Simulation summary

## Zr₃CoPtNiAl₃ (P3, trigonal), neutral Co self-interstitial, 27 atoms/cell
GGA-PBEsol results
remark: doubtful: the average over energy may be far from the value at the Fermi level itself, and can even change the other way
N(E) within ~0.4 eV of EF: 0.566 states/eV per atom

## SrPdSi₂Ge (C2, monoclinic)
GGA-PBEsol results
N(E) within ~0.4 eV of EF: 0.323 states/eV per atom
energy relative to the composition-weighted average of SrPdSi₃ and SrPdGe₃ in their I4mm forms: 12.02 meV per atom

## CdZn₂STe₂ (C222, orthorhombic), neutral Cd on the Zn site, 24 atoms/cell
GGA-PBEsol results
N(E) within ~0.4 eV of EF: 0.043 states/eV per atom

## MoAl₄ (P1, triclinic), Al-site Si (site 2 of 7), 1/24 substitution
r²SCAN+SOC results
N(E) within ~0.4 eV of EF: 0.274 states/eV per atom

## TaPt (Pmma, orthorhombic)
r²SCAN results
N(E) within ~0.4 eV of EF: 0.501 states/eV per atom

## Ag₂Ga₂S₃O (C2, monoclinic)
HSE06 results
E_form: -0.76 eV/atom

## GaB5P6 (P3m1)
r²SCAN results
N(E) within ~0.4 eV of EF: 0.074 states/eV per atom

## MgY₂Ag (Fm3̄m, cubic), neutral Ag self-interstitial, 32-atom cell, chemical potentials of the pure elements
r²SCAN results
E_f: 0.86 eV

## Nb₈RhCo₂Sb₄ (I4̄2m, tetragonal), neutral vacant Co site, 30-atom cell, chemical potentials of the pure elements
r²SCAN results
E_f: 2.24 eV

## Sc₄FeRh₃ (I4/mmm, tetragonal), neutral vacant Rh site (site 1 of 2), 32-atom cell, chemical potentials of the pure elements
GGA-PBEsol results
E_f: 2.76 eV

## ruthenium monoboride (RuB) (I4₁md, tetragonal), (110) slab, 9.0 Å slab
r²SCAN results
surface energy per unit area: 2.82 J/m^2

## hexagonal tripotassium bismuthide (0001) surface (P6₃/mmc, hexagonal), 5.4 Å slab
MS1 results
remark: doubtful: it includes the strain energy of another functional's geometry
surface energy per unit area: 0.18 J/m^2

## Y₂PdCu₃Ga₄ (P4̄m2, tetragonal), neutral vacant Y site, 30 atoms/cell
r²SCAN-L results
N(E) within ~0.4 eV of EF: 0.479 states/eV per atom

## divanadium pentoxide (V₂O₅) (P2₁/c, monoclinic)
rVV10 results
mean atomic volume: 14.6 Å³/atom
measured: V2O5 (Pmmn): volume = 12.91 Å³/atom (diffraction)

## Pb₄GeSe₅ (110) surface (I4, tetragonal), 13.4 Å slab
r²SCAN results
surface energy per unit area: 0.26 J/m^2

## UV2O6 (P-31m), Nb substituting for V, 16.7% Nb
GGA-PBEsol results
total spin magnetic moment of the cell: 12 μB
largest on-site spin moment: 1.160 μB

## Mg₄AuCu (I422, tetragonal), neutral vacant Au site, 48-atom cell, chemical potentials of the pure elements
r²SCAN+SOC results
remark: doubtful: it includes the strain energy of another functional's geometry
E_f: 2.20 eV

## Pd₃Pt₃Ge₈ (P2/m, monoclinic)
MACE-MPA-0 (machine-learned potential) results
compression modulus: 111 GPa

## lithium alanate (LiAlH₄) (I4₁/a, tetragonal), Al-site Zn, with 10% zinc
r²SCAN results
cell parameter a: 4.511 Å
lattice constant c: 10.51 Å
average of the 4 shortest interatomic distances from the doping site: 1.644 Å
volume change per atom: -0.197 %

## Mn₂Ir, (010)-oriented slab, t ≈ 7 Å, outermost Ir atoms replaced with Co
r²SCAN results
remark: doubtful
electron work function: 3.95 eV

## Sn₂Ge₉Si₅ (Cm, monoclinic)
GFN1-xTB (tight binding) results
N(E) within ~0.4 eV of EF: 0.111 states/eV per atom

## Ga3AlBAs5 (Imm2), (100) surface, 7.7 Å film
r²SCAN+D3(BJ) results
conduction band minimum below the vacuum level: 4.44 eV

## Ca₂Ga₃Al (Cm, monoclinic)
r²SCAN+D3(BJ) results
E_form: -0.54 eV/atom

## B₂PAs (110) surface (I4̄2d, tetragonal), 6.6 Å slab
PBEsol+D3(BJ) results
conduction band minimum below the vacuum level: 4.85 eV

## Mo₂Al (101̄1) surface (P3̄m1, trigonal), 11.0 Å slab
HSE06 results
N(E) within ~0.2 eV of EF: 0.398 states/eV per atom

## CrPdPt2 (P4/mmm)
LDA results
net spin moment: 0.63 μ_B/atom

## Rb₆HgS₄ (P6₃mc, hexagonal), S-site P (8-fold site), 1/16 substitution
r²SCAN+rVV10 results
total spin magnetic moment of the cell: 1 μB
largest on-site spin moment: 0.495 μB

## Ag₇Al (C2/m, monoclinic), neutral vacant Ag site (next to 10 Ag and 2 Al), 32 atoms/cell
r²SCAN results
N(E) within ~0.4 eV of EF: 0.283 states/eV per atom

## Ta2MnFe (P4/mmm), Co substituting for Mn, 1 in 8
r²SCAN results
cell parameter a: 3.056 Å
lattice constant c: 6.092 Å
average of the 8 shortest interatomic distances from the doping site: 2.650 Å
volume change per atom: 0.182 %

## Zr₄InN₃ (P6₃/mmc, hexagonal), N-site C (site 2 of 2), 1/18 substitution
TM results
N(E) within ~0.4 eV of EF: 0.276 states/eV per atom

## V₇Cr (I4/mmm, tetragonal), Cr-site Nb, 1/4 substitution
GGA-PBEsol results
N(E) within ~0.4 eV of EF: 1.512 states/eV per atom

## MnAuAg (110) surface (I4mm, tetragonal), 11.8 Å slab
HSE06 results
remark: doubtful: it includes the strain energy of another functional's geometry
surface energy per unit area: 0.92 J/m^2